compound	space group	system	observed	theory	remark	result
MnFe3	P2/m, no. 10	-	-	GGA-PBE	-	magnetic moment 1.8 μB per atom
AgPb3	Pm-3m, no. 221	-	-	MACE-MPA-0 (machine-learned potential)	without LO-TO splitting	highest zone-center phonon 67 cm⁻¹
ZrNbSi4	Amm2, no. 38	on the lattice of TiNbSi4	-	LAK	-	density of states within about 0.2 eV of the Fermi level 0.354 states/eV per atom
Au12Sn3Sb	Pmm2, no. 25	-	-	GGA-PBEsol	doubtful	lattice constant c 10.08 Å
In2GaAs3	P3m1, no. 156	-	-	r2SCAN meta-GGA	doubtful: the gap is so narrow that the bands may be crossed or inverted	calculated smallest direct gap 0.048 eV
MoWO6	P4mm, no. 99	+2.25% biaxial strain in the (001) plane, other dimensions held	-	LAK	-	energy relative to the unstrained cell 19.58 meV/atom; mean in-plane stress, positive in tension 9.890 GPa
HfZr2SiO8	Pmm2	-	-	GGA-PBE	-	volume 11 Å³ per atom
α′-Ag3In	Pm-3m, no. 221	+1.6% biaxial strain in the (111) plane, other dimensions held	-	GGA-PBE	without LO-TO splitting	highest zone-center phonon 129 cm⁻¹
Ag4Sb4Se7S	R3m, no. 160	-	-	SevenNet-l3i5 (machine-learned potential)	without LO-TO splitting	highest zone-center phonon 181 cm⁻¹
Ba2GaTaO6	P4/mmm, no. 123	+2.4% biaxial strain in the (100) plane, other dimensions held	-	PBE+rVV10L	-	energy relative to the unstrained cell 14.34 meV/atom; mean in-plane stress, positive in tension 7.017 GPa
WPdSi	I4mm	-	-	PET-OMat-S (machine-learned potential)	-	lowest optical phonon at the zone centre (negative if imaginary) 95.95 cm⁻¹
NiAgAl3	P3m1	-	-	SevenNet-l3i5 (machine-learned potential)	-	formation energy -0.3 eV per atom
ZrZn2Ga	P4/mmm, no. 123	-	-	MACE-MPA-0 (machine-learned potential)	without LO-TO splitting	highest zone-center phonon 209 cm⁻¹
Ta2Ru2NiCo3	C2/m, no. 12	-	-	MACE-MPA-0 (machine-learned potential)	-	bulk modulus 246 GPa
Cd2SSe	C2/m	+1.5% biaxial strain in the (100) plane	-	WC	-	energy relative to the unstrained cell 3.052 meV/atom; mean in-plane stress, positive in tension 1.597 GPa
Ca2ScNbO6	P4/mmm, no. 123	-	-	rSCAN	-	calculated band gap 1.7 eV
Co5Ni2SiGe3	P-6m2, no. 187	at 12 GPa	-	WC	-	magnetic moment 0.2 μB per atom
BaPt2	Fd-3m	-	-	GGA-PBE	-	density of states within about 0.2 eV of the Fermi level 0.551 states/eV per atom; shear modulus (Hill average) 38.19 GPa; Young's modulus (Hill average) 102.0 GPa; elastic constant C11 144.3 GPa; elastic constant C12 82.16 GPa; elastic constant C44 43.85 GPa
B6Sb	R-3m, no. 166	-	-	GGA-PBEsol	-	electron effective mass 0.22 electron masses
ilmenite-type LiNbO3	-	-	volume 11.26 Å³/atom (diffraction)	GGA-PBE	-	volume 11 Å³ per atom
W2TeO9	Cmmm, no. 65	at 5 GPa	-	HSE06@PBE	-	calculated band gap 2.3 eV
SmPtGa3	I-4m2, no. 119	-	-	WC	-	magnetic moment 1.2 μB per atom
Ti3Nb2Al3	P63/mcm, no. 193	+1.5% biaxial strain in the (10-10) plane	-	GGA-PBEsol	-	density of states within about 0.4 eV of the Fermi level 0.886 states/eV per atom; energy relative to the unstrained cell 2.511 meV/atom; mean in-plane stress, positive in tension 2.244 GPa
Y2BiAlO6	Fm-3m, no. 225	-	-	LAK	-	calculated smallest direct gap 1.973 eV